First-principles data

Formula	Symmetry	Case	Method	Remark	Result	experimental value
BaAg2InSe4	I-42m	-	r²SCAN+SOC	-	average DOS within approximately ±0.2 eV of the Fermi level 0.333 states/eV per atom	-
D03 Fe$_3$Al	-	uniaxial [111] strain of -1.2%	HISS	doubtful: the cells may be in different spin or electronic states, so their differences needn't come from the stated change	average volume per atom 13.1 Å^3/atom	-
Nb1 Ru3 Ta2	P4/mmm, tetragonal	external pressure of 5 GPa	WC	-	calculated VBM–CBM gap 0.00 eV	-
C6H5NO3	P21/m	at 1 GPa	vdW-DF3-opt1	-	CBM effective mass 2.23 m_e	-
C4 Mo1 Nb2 Zr1	R$\bar{3}$m, rhombohedral	-	r²SCAN	-	average DOS within approximately ±0.2 eV of the Fermi level 0.354 states/eV per atom	-
Ni2Mo3O8	P63mc	+1% uniaxial strain along [0001]	SOGGA	doubtful: a label or description may not fit the structure that was computed	net spin moment 0.30 μB per atom	-
Br1 Cs1 O3 U1	P2$_1$/m, monoclinic	+3% strain along [010], no Poisson relaxation	DD-r²SCANH	-	calculated smallest direct gap 4.953 eV	-
Hg1 Pb1 S1 Se1	R$\bar{3}$m, rhombohedral	-	GGA-PBEsol	-	average volume per atom 24.1 Å^3/atom	-
Ag1 Ir8	I4/mmm, tetragonal	-	HSE	-	average DOS within approximately ±0.2 eV of the Fermi level 0.662 states/eV per atom	-
Ag1 As1 S4 Sr1	I$\bar{4}$, tetragonal	with the lattice vectors of BaAgAsS$_4$	HSE	-	average nearest-neighbor distance 2.355 Å; mean distance between the strontium site and the 4 closest atoms 3.005 Å	-
Be2HgZnSeTe3	Pmm2	-	HSE	-	average volume per atom 25.5 Å^3/atom	-
Ni2 Te6 V1	C2/m, monoclinic	-	HSE12s	-	net spin moment 0.22 μB per atom	-
Co3 Ga1	Cmcm, orthorhombic	with the lattice vectors of Co$_3$Si	PET-OMat-S (machine-learned potential)	-	VRH shear modulus G 78.67 GPa; isotropic Young's modulus in the Voigt–Reuss–Hill (VRH) scheme 210.7 GPa; Poisson's ratio (Voigt–Reuss–Hill average) 0.339; longitudinal sound speed in the polycrystalline material 5.820 km s⁻¹; transverse elastic wave velocity in the polycrystal 2.870 km s⁻¹; θ$_D$ from elastic constants 435.1 K	-
Cd2 S2 Se1 Zn1	P3m1, trigonal	external pressure of 3 GPa	GW (G0W0 from LDA)	-	calculated smallest direct gap 1.190 eV	-
As1 Fe1	I4$_1$md, tetragonal	-	GGA-PBEsol	doubtful: two programs disagree under PBEsol	589 nm extinction coefficient 2.629	-
Ta6 W1	C2/m, monoclinic	+4.5% isotropic strain within the (010) plane	r²SCAN	-	maximum first-shell bond length around tungsten 2.822 Å; out-of-plane strain ε$_⊥$ for the (010) orientation -4.827 %	-
Al1 La1 O8 Ta2	P2, monoclinic	-	MACE-MPA-0 (machine-learned potential)	-	average volume per atom 12.4 Å^3/atom	-
Ga5 Ni2 Rh1 Ru2	R$\bar{3}$m, rhombohedral	uniaxial [0001] strain of +0.5%	PBEsol+DMFT	-	calculated VBM–CBM gap 0.00 eV	-
C15 TiCr$_2$	-	external pressure of 4 GPa	GGA-PBEsol	-	average volume per atom 12.7 Å^3/atom	TiCr2 (P63/mmc) at ambient pressure: volume = 14.05 Å³/atom (diffraction)
BaPbGa4O8	Pm	-	LAK	-	calculated VBM–CBM gap 3.96 eV	-
IrO2	Pa-3	-	GGA-PBEsol	-	average volume per atom 9.6 Å^3/atom	IrO2 (P42/mnm): volume = 10.68 Å³/atom (diffraction)
Se3 Sn2 Te3 Zn4	C2/m, monoclinic	-	BEEF-vdW	-	enthalpy of formation -0.34 eV per atom	-
Cl1 F4 Ge2 I1 K2	Pm, monoclinic	-	r²SCAN	doubtful	CBM effective mass 0.99 m_e	-
Ag3 Ga2	P$\bar{3}$m1, trigonal	-	r²SCAN	-	enthalpy of formation 0.08 eV per atom	-
S2 Se1 Sn7 Te4	R3m, rhombohedral	-	SevenNet-l3i5 (machine-learned potential)	-	enthalpy of formation -0.34 eV per atom	-
Cd6 Mg1 S6 Se2 Zn1	Fmm2, orthorhombic	-	GGA-PBEsol	-	average volume per atom 24.4 Å^3/atom	-
WSi	P4/nmm	-	rVV10	-	average DOS within approximately ±0.2 eV of the Fermi level 0.243 states/eV per atom; mean magnitude of the group velocity on the Fermi surface 4.727 10⁵ m/s	-
Ba1 Cu2 Ga2 Y1	P$\bar{3}$m1, trigonal	-	PET-MAD-S 1.6 (machine-learned potential)	-	VRH shear modulus G 26.51 GPa; isotropic Young's modulus in the Voigt–Reuss–Hill (VRH) scheme 69.25 GPa; stiffness matrix element C11 116.5 GPa; stiffness matrix element C12 36.69 GPa; stiffness matrix element C13 41.11 GPa; stiffness matrix element C33 75.15 GPa	-
As1 Bi1 N2 Sr6	Fm$\bar{3}$m, cubic	-	optB88-vdW	doubtful: the gap is so narrow that the bands may be inverted	CBM effective mass 0.18 m_e	-
Cd1 Hg2 Se5 Zn2	R3m, rhombohedral	12% unlike-species pairs, R3m ordering	GGA-PBEsol	-	calculated VBM–CBM gap 0.00 eV	-
Al4 Mn1 Ni2	R$\bar{3}$m, rhombohedral	-	GGA-PBEsol	-	net spin moment 0.26 μB per atom	-
Mo5 Ni2 Ru3	Cm, monoclinic	external pressure of 10 GPa	r²SCAN	-	lattice parameter a 9.890 Å; lattice constant b 2.673 Å; cell parameter along the c axis 10.25 Å; mass per unit volume 11.05 g/cc; average nearest-neighbor distance 2.560 Å	-